{"compound": "InAuSe2", "space_group": "R-3m, #166", "method": "AFQMC on cohesion (with the RPA's size correction)", "cohesive energy by AFQMC [eV per atom]": 3.219, "share of the cohesive energy that comes from correlation [%]": 49}
{"compound": "Li2Cd3O4", "space_group": "R-3m", "method": "DFT (r2SCAN)", "energy of formation [eV per atom]": -1.50}
{"compound": "LiBaSb", "space_group": "P63/mmc", "method": "derived from r2SCAN and from the RPA on the volume (on r2SCAN's orbitals)", "shrinkage by the RPA [%]": 3.1}
{"compound": "ordered CdTe0.25Se0.75", "space_group": "P-43m, #215", "method": "HSE06+D3", "energy of formation [eV per atom]": -0.62}
{"compound": "CaSb4Te7", "space_group": "P-3m1, #164", "method": "diffusion Monte Carlo on cohesion (with LDA's fixed nodes, against r2SCAN)", "correction by diffusion Monte Carlo to the cohesive energy [eV per atom]": 0.10}
{"compound": "Ba3Te4O11", "space_group": "P-1", "method": "r2SCAN+rVV10", "energy of formation [eV per atom]": -2.00}
{"compound": "MnCo4Al3", "space_group": "Pmmm", "method": "DFT (r2SCAN)", "bulk modulus [GPa]": 172}
{"compound": "(1 1 0) Sb2S3O10 surface", "space_group": "C2/c, #15", "method": "DFT (r2SCAN)", "surface energy [J/m²]": 0.26}
{"compound": "VNbCl6", "space_group": "P-31m, #162", "method": "r2SCAN+U+rVV10, from the elastic constants", "longitudinal sound speed of a polycrystal [km/s]": 3.07, "shear sound speed of a polycrystal [km/s]": 1.78, "Debye temperature from the elastic constants [K]": 192}
{"compound": "RhAs2", "space_group": "P21/c, #14", "system": "temperature: 300, doping: 20", "method": "DFT (r2SCAN)", "complexity factor with 10²⁰ electrons per cm³ at 300 K": 6.1, "ratio of the best axis's peak power factor with electrons at 300 K to the worst axis's at that doping": 2.2, "complexity factor with 10²⁰ holes per cm³ at 300 K": 5.5, "ratio of the best axis's peak power factor with holes at 300 K to the worst axis's at that doping": 1.4}
{"compound": "alpha-AlLiO2", "system": "gap: G0W0, wavelength: 150, thickness: 500", "method": "r2SCAN with independent particles and G0W0's gap, where absorption reaches 1 per μm", "remark": "by direct transitions alone, 0.11 eV above the indirect gap", "photon energy at which absorption reaches 1 per μm [eV]": 10.21}
{"compound": "tetragonal GaAgS2", "method": "the RPA on formation and cohesion (on r2SCAN's orbitals)", "formation energy by the RPA [eV per atom]": -0.64, "cohesive energy by the RPA [eV per atom]": 3.38, "experiment": "formation enthalpy -302.8 kJ/mol (298 K, EMF)"}
{"compound": "BeLi4F6", "space_group": "Cc, #9", "method": "DFT (r2SCAN)", "volume [Å³ per atom]": 9.9}
{"compound": "KZnAsO4", "space_group": "I-4", "method": "DFT (r2SCAN)", "bulk modulus [GPa]": 49}
{"compound": "(11-21) Co6Mn5Ge surface", "space_group": "P-3m1, #164", "method": "DFT (r2SCAN)", "surface energy [J/m²]": 2.39}
{"compound": "GaMn3C", "space_group": "Pm-3m, #221", "method": "DFT (r2SCAN)", "largest atomic moment [μB]": 3.09, "magnetisation [T]": 0.00, "size of the spin polarisation at Fermi level [%]": 0.00, "lead of parallel spins over the best other order [meV per magnetic atom]": -16, "experiment": "ordered moment 1.8 μB (for Mn, neutron diffraction), saturation moment per atom 0.6622 μB (powder, in a saturating field, 4.2 K, high-field magnetisation)"}
{"compound": "Ti2HfN", "space_group": "Cmmm, #65", "method": "r2SCAN+DMFT at 600 K with a fixed double counting, paramagnetic", "paramagnet's gap by DMFT [eV]": 0.0, "mass enhancement by DMFT": 1.10, "electronic heat capacity coefficient γ by DMFT, per formula unit [mJ/(mol K²)]": 3.6, "largest instantaneous local moment along one axis by DMFT [μB]": 1.54, "paramagnet's largest lasting local moment along one axis by DMFT [μB]": 0.00}
{"compound": "chalcopyrite InCuS2", "space_group": "I-42d, #122", "method": "hybrid DFT (HSE06)", "energy of formation [eV per atom]": -0.64, "experiment": "formation enthalpy -221.7 kJ/mol, or -0.5744 eV/atom"}
{"compound": "BaCuB2O5", "space_group": "C2", "method": "r2SCAN+U+rVV10", "remark": "the magnetic order is undecided", "largest atomic moment [μB]": 0.71, "magnetisation [T]": 0.10, "lead of parallel spins over the best other order [meV per magnetic atom]": 0.0}
{"compound": "(21-34) InRbBr2 surface", "space_group": "R-3m, #166", "method": "r2SCAN+rVV10", "surface energy [J/m²]": 0.18}
{"compound": "Y3InO6", "space_group": "Ia-3", "method": "hybrid DFT (HSE06)", "calculated least direct gap [eV]": 4.06, "experiment": "Y1.5In0.5O3 (alloy, Ia-3): band gap 4.7 eV (film, UV-vis transmission)"}
{"compound": "rock-salt MgSe", "space_group": "Fm-3m", "method": "diffusion Monte Carlo on cohesion (with LDA's fixed nodes, against r2SCAN)", "correction by diffusion Monte Carlo to the cohesive energy [eV per atom]": -0.04}
{"compound": "Al2Os", "space_group": "I4/mmm, #139", "system": "temperature: 300", "method": "Boltzmann equation in PET-MAD, on a structure that the potential relaxed and DFT didn't", "mean lattice thermal conductivity at 300 K by the Boltzmann equation in a learned potential [W/(m K)]": 22.74, "lattice thermal conductivity in its best direction at 300 K by the Boltzmann equation in a learned potential [W/(m K)]": 24.20, "lattice thermal conductivity in its worst direction at 300 K by the Boltzmann equation in a learned potential [W/(m K)]": 19.80, "ratio of the best direction's lattice thermal conductivity to the worst's at 300 K by the Boltzmann equation in a learned potential": 1.22, "mean lattice thermal conductivity with one isotope of each element at 300 K by the Boltzmann equation in a learned potential [W/(m K)]": 23.08, "mean width of the phonons, as a share of their frequency, at 300 K by the Boltzmann equation in a learned potential [%]": 0.70}
{"compound": "Fe3O4", "space_group": "Cmcm", "system": "u: 6.2, double counting: following, bands: pbesol, kelvin: 600", "method": "PBEsol+DMFT at 600 K with U = 6.2 eV", "magnetic ions' share of the states at the poorer edge of the gap by DMFT, taken as 0 if there is no gap or a wide band sets it [%]": 35}
{"compound": "LiZnP", "space_group": "F-43m", "method": "DFT (r2SCAN)", "shear modulus [GPa]": 57, "Young's modulus [GPa]": 135}
{"compound": "(1 0 0) TaCrO4 surface", "space_group": "I41md, #109", "method": "DFT (r2SCAN)", "ionization potential [eV]": 6.49}
{"compound": "Rb2CuTaSe4", "space_group": "Fddd", "method": "hybrid DFT (HSE06)", "calculated band gap [eV]": 2.92}
{"compound": "Ga2Sr3O6", "space_group": "C2/c, #15", "method": "hybrid DFT (HSE06)", "calculated band gap [eV]": 3.86}
{"compound": "Ho5Ir2O12", "space_group": "C2/m", "system": "no spin", "method": "DFT (r2SCAN)", "remark": "4f levels left out", "calculated band gap [eV]": 0.00}
{"compound": "Chevrel phase LiMo6Se8", "space_group": "R-3", "method": "DFT (r2SCAN)", "remark": "the magnetic order is undecided", "largest atomic moment [μB]": 0.05, "magnetisation [T]": 0.02, "size of the spin polarisation at Fermi level [%]": 10, "lead of parallel spins over the best other order [meV per magnetic atom]": 0.0}
{"compound": "La8SnSb5", "space_group": "I-4", "method": "r2SCAN+rVV10", "energy of formation [eV per atom]": -1.27}
{"compound": "Al2CuMn", "space_group": "I4/mmm, #139", "method": "DFT (r2SCAN)", "shear modulus [GPa]": 47, "Young's modulus [GPa]": 123}